Calculated properties

Crystal; Symmetry; System; experimental value; Theory; Remark; Result
(102)-oriented Sc3TaFe8 surface; P-4m2, no. 115; -; -; r2SCAN; -; surface energy 2.35 J m⁻²
(20-1)-oriented Cu2VI5 surface; Cm, no. 8; slab: large; -; r2SCAN; -; ΔE_CO* (r2SCAN) -0.72 eV
Ba2TiGeO6; Fm-3m, no. 225; -; -; HSE06; -; formation enthalpy -2.70 eV/atom
Sr2SnTe4; Ama2; -; -; r2SCAN+rVV10; -; volume per atom 36.9 Å³ per atom
K3Na2Ag3Sn4O12; C2/m, no. 12; -; -; r2SCAN; -; volume per atom 14.2 Å³ per atom
Pd5RhTe4; C2; (001) surface; -; RPBE; relaxed again to a volume 9% larger than its try's; H adsorption energy (RPBE) 0.00 eV
Cu2MgHfTe4; P-42m, no. 111; -; -; HSE06 with spin-orbit coupling; -; "Eg,dir − Eg (HSE06+SOC) 0.23 eV; spin–orbit lowering of the HSE06 gap Eg 0.06 eV"
(310)-oriented Rh4AuSb12 surface; Im-3, no. 204; -; -; r2SCAN; perhaps lowered by a distortion; surface energy 0.80 J m⁻²
La15AuO24; I4/m, no. 87; -; -; HSEsol; -; "computed min. direct gap 3.88 eV; computed band gap with SOC 3.93 eV; mass per unit volume 6.70 g/cm3; ΔE vs. competing phases 23 meV atom⁻¹"
Li4NH; I41/a, no. 88; ion: Li, by: vacancy, directions: 3; -; a search for hops corrected in HSE06 (with a learned potential, which alone relaxed some or all structures); -; activation energy for lithium migration in all three dimensions by the vacancy mechanism, calculated with HSE06 0.37 eV
CaMgO2; R-3m, no. 166; -; -; r2SCAN; -; "mass per unit volume 3.50 g/cm3; ΔE vs. competing phases 96 meV atom⁻¹; cohesion energy 5.37 eV/atom"
Ta9In3N4; P-31m, no. 162; -; -; r2SCAN; -; "mass per unit volume 13.74 g/cm3; cohesion energy 6.80 eV/atom; DOS at EF 0.466 per eV per atom"
Ba2Ga; Pnma, no. 62; -; -; r2SCAN+rVV10; the magnetic order is undecided; "maximum on-site magnetic moment 0.16 μ_B; saturation magnetization 0.05 T; unsigned degree of spin polarisation at EF 8 %; energy advantage of parallel spin alignment over the best alternative arrangement 3 meV per magnetic atom"
Ca2Al2SiO7; P21, no. 4; -; -; r2SCAN+U ΔSCF, scaled to measurement; -; "first 4f-to-5d absorption energy E_abs of Ce(III) 3.45 eV; Ce³⁺ 5d → 4f emission band position 3.13 eV"
Ti6Al2N; I4/mmm, no. 139; neutral nitrogen vacancy, at the N-rich extreme; -; r2SCAN; -; ΔEf 4.00 eV
(311)-oriented NbFe2 surface; Fd-3m, no. 227; -; -; r2SCAN; -; surface energy 2.67 J m⁻²
TiTa3Si2; F222; (013) surface; -; r2SCAN; -; workfunction 4.34 eV
BaSrAlTaO6; F-43m, no. 216; -; -; r2SCAN; -; "r2SCAN full-QHA average linear CTE at 300 K 8.5 ×10⁻⁶ K⁻¹; proportion of the positive part of the thermal expansion coefficient α at 300 K cancelled by phonons with Grüneisen parameter γ < 0, from the r2SCAN functional 0.00 %"
Na2(BH4)Cl; P-3m1, no. 164; -; -; r2SCAN+rVV10; -; net magnetic moment μ 0.00 μ_B/atom
PbO; Pmc21; -; PbO (tetragonal alpha-PbO, P4/nmm): band gap = 1.9 eV (optical measurement); G0W0 with spin-orbit coupling; -; computed Eg 2.73 eV
rock-salt InTe; -; -; InTe (I4/mcm): formation enthalpy = -17.2 kcal/mol (298 K); r2SCAN+rVV10; -; formation enthalpy -0.39 eV/atom
Zn3GaS4Cl; I-4, no. 82; -; -; G0W0@r2SCAN; -; computed Eg (G0W0) 3.79 eV
Li5Mo7Si4N18; P3m1, no. 156; -; -; PBEsol; -; volume per atom 9.9 Å³ per atom
Y2Pb3O2; I4/mmm, no. 139; -; -; r2SCAN; -; bulk modulus B0 68 GPa
SnB2O5; P21/c, no. 14; -; -; HSE06; -; "computed min. direct gap 3.82 eV; computed band gap with SOC 3.69 eV"
ordered Mg0.5Hg0.25Zn0.25Se; I-42m, no. 121; -; -; r2SCAN+rVV10, without spin-orbit coupling, averaged at 300 K, over all directions; -; direction-averaged hole mass 0.92 mₑ
bismuthinite (Bi2S3); Pnma; -; density = 6.78 g/cm³ (orthorhombic, 298 K); vdW-DF-cx; -; "mass per unit volume 7.02 g/cm3; ΔE vs. competing phases -70 meV atom⁻¹"
InAlCl4; P21/c; (12-1) surface; -; r2SCAN; -; surface energy 0.07 J m⁻²
Hf3GeO8; P-43m, no. 215; -; -; r2SCAN; -; "electronic dielectric constant 4.59; lowest Γ-point optical vibrational wavenumber 107 cm-1; max. Gamma-point phonon frequency (incl. LO/TO splitting) 765 cm-1"
Sr; Fm-3m, no. 225; -; -; r2SCAN+rVV10; -; net magnetic moment μ 0.19 μ_B/atom
Heusler Co2ZrAl; -; -; -; r2SCAN; -; formation enthalpy -0.51 eV/atom
ZrSiO4; I41/amd, no. 141; boron-for-silicon substitution; -; r2SCAN, against HSE06's band edges; -; "depth of the defect's deepest level from the nearer band edge 1.45 eV; depth of the impurity acceptor level above the top of the valence band 1.45 eV"